DFT results

1. HfZrS3Te (P3m1): DFT-LDA (remark: doubtful: it includes the strain energy of another functional's geometry) formation energy -1.46 eV/atom
2. tetragonal GaCo4 (I4/m), ε_biax = -3.6% in the (001) plane, all other strains zero: DFT (PBEsol) mean distance to the nearest neighbour 2.352 Å, shortest distance from Ga to its first shell of neighbours 2.405 Å, longest distance from Ga to its first shell of neighbours 2.446 Å
3. monoclinic GaAlS2 (Cm): HSE06+D3 volume 22.1 Å³/atom
4. ScCoC2 (P4/nmm): r2SCAN meta-GGA calculated band gap 0.00 eV
5. orthorhombic CoRuVSi3 (Pmm2): r2SCAN meta-GGA formation energy -0.37 eV/atom
6. tetragonal EuFCl (P4/nmm), [001] axis strained uniaxially by +1%: PBEsol+SOC magnetic moment 2.32 μB/atom
7. monoclinic SnGeSi4N8 (Pm), [100] axis strained uniaxially by -1%: DFT (PBEsol) (remark: doubtful) hole mass (harmonic mean over directions) 1.501 m_e
8. cubic SnRhTiLi (F-43m), lattice fixed to that of LiZrRhSn: M06-SX calculated band gap 1.57 eV
9. rhombohedral ScTi2N (R-3m): MACE-MPA-0 (machine-learned potential) bulk modulus 125 GPa
10. orthorhombic AgPt6Zr (Cmmm), Cmmm ordering: SevenNet-l3i5 (machine-learned potential) formation energy -0.54 eV/atom
11. monoclinic C4H3BrN2 (P21/c), P = 2 GPa: HSE06+D3(BJ) lowest optical phonon at the zone centre (negative if imaginary) 29.78 cm⁻¹
12. tetragonal GaHgZnV (I4/mmm): vdW-DF3-opt1 calculated band gap 0.00 eV
13. rhombohedral LiCs5SbAs (R3m): HSE06 hybrid DFT formation energy -0.42 eV/atom
14. trigonal Nb2SSeTe2 (P3m1), P3m1-ordered, unlike-pair fraction 27%: DFT-LDA (remark: doubtful: it includes the strain energy of another functional's geometry) energy relative to the P3m1 order with 8% unlike pairs 1.217 meV/atom
15. trigonal Co2ZrSb2 (P-3m1): r2SCAN meta-GGA formation energy -0.20 eV/atom
16. ZnY2Pd3 (P4/mmm), +2% biaxial strain in the (001) plane, other dimensions held: DFT (PBEsol) calculated band gap 0.00 eV
17. LaLi5 (F-43m): SevenNet-0 (machine-learned potential) formation energy 0.08 eV/atom
18. trigonal InGa5P2Bi4 (P3m1): MACE-MPA-0 (machine-learned potential) (remark: without LO-TO splitting) highest zone-center phonon 343 cm-1
19. hexagonal TiO2 (P63/mmc), P = 8 GPa: DFT-LDA calculated smallest direct gap 3.594 eV [experiment: TiO2 (anatase, I41/amd) at ambient pressure: smallest direct gap 3.5 eV]
20. Ba4CdO5 (I4/m), on the lattice of Ba4SrO5: BLYP (remark: doubtful) hole mass (harmonic mean over directions) 1.146 m_e
21. cubic TiBaO3, (001) biaxial strain, ε = -0.8%: DFT (PBEsol) energy relative to the unstrained cell 1.896 meV/atom, mean in-plane stress, positive in tension -2.886 GPa
22. orthorhombic Lu3Si5N9O (Pbcm): HSE06 hybrid DFT density 6.431 g/cm³, mean distance to the nearest neighbour 1.804 Å, lattice constant a 4.932 Å, lattice constant b 16.06 Å, lattice constant c 10.53 Å, mean distance from the Lu site to its 6 nearest neighbours 2.390 Å
23. Al2Se5 (C2/m), at 1.5 GPa: M05-2X calculated band gap 4.17 eV
24. monoclinic Mo3SSe5 (Cm), (001) biaxial strain, ε = -1.5%: GFN1-xTB (tight binding) electron effective mass 0.88 m_e
25. monoclinic Sn3Ba4Ge9 (Cm), [001] axis strained uniaxially by -0.8%: PET-OMat-S (machine-learned potential) energy relative to the unstrained cell 0.350 meV/atom, uniaxial stress, positive in tension -0.504 GPa
26. MoNi2Ga (P4/mmm): DFT-LDA calculated band gap 0.00 eV
27. tetragonal Zr4HfN5 (I4/mmm): LDA (VWN) density of states within about 0.2 eV of the Fermi level 0.330 states/eV per atom
28. cubic In2Rh (Fm-3m): rMS-RPBEl density of states within about 0.2 eV of the Fermi level 0.512 states/eV per atom, mean Fermi velocity 8.542 10⁵ m/s
29. AlB2-type WB2: MACE-MPA-0 (machine-learned potential) bulk modulus 259 GPa [experiment: WB2 (P63/mmc): bulk modulus 349 GPa (powder, ultrasonic)]
30. Au2GeO3 (Cc): TASK calculated band gap 1.21 eV
31. monoclinic C2H6Hg2O6Te2 (C2/c), P = 6 GPa: DFT-LDA calculated smallest direct gap 1.813 eV
32. hexagonal KRbCs4As2 (P-6m2): PET-MAD-S 1.6 (machine-learned potential) elastic constant C44 5.93 GPa, Poisson's ratio (Hill average) 0.293, longitudinal speed of sound in a polycrystal 2.309 km/s, transverse speed of sound in a polycrystal 1.250 km/s, elastic Debye temperature 116.5 K